First-principles data

ordered W₀.₅Mo₀.₅ (R-3m), under 6 GPa by DFT-PBEsol → V/N 15.6 A^3/atom
B2 ScAl (Pm-3m) by optB88-vdW → V/N 19.2 A^3/atom
rutile SnO2 (P42/mnm), -0.75% uniaxial strain along [100] by SevenNet-l3i5 (machine-learned potential) → V/N 12.6 A^3/atom; vs measured: unstrained SnO2 (P42/mnm): volume 11.92 Å³/atom (diffraction)
Ca₂Hg₃Ge (calcium mercury germanide) (R-3m), under uniaxial strain of +3% in the [11-20] direction by DFT-PBE → V/N 25.5 A^3/atom
Ti-Mo compound TiMo (Cmmm), under 16 GPa by PET-OMat-S (machine-learned potential) → V/N 14.7 A^3/atom
Y₃In₄AlN₈ (yttrium indium aluminum nitride) (C222), under uniaxial strain of +3% in the [100] direction by MACE-MPA-0+D3(BJ) (machine-learned potential) → V/N 13.1 A^3/atom
MgCl2 (P42/mnm) by WC → V/N 21.7 A^3/atom; vs measured: MgCl2 (P-3m1): volume 22.68 Å³/atom (diffraction)
Cd₂MnSeTe₂ (Imm2), -3% biaxial strain parallel to (001) by MACE-MPA-0 (machine-learned potential) → V/N 32.3 A^3/atom
C15 Be₂Ti, under 9 GPa by DFT-PBE → V/N 10.4 A^3/atom
YAl₃ (yttrium trialuminide) (Fm-3m) by SevenNet-0 (machine-learned potential) → V/N 19.1 A^3/atom
TiTaAlC (titanium tantalum aluminum carbide) (P-6m2) by DFT-PBE → V/N 14.2 A^3/atom
Sn₂ZnSeTe₂ (P3m1) by AM05 → V/N 27.4 A^3/atom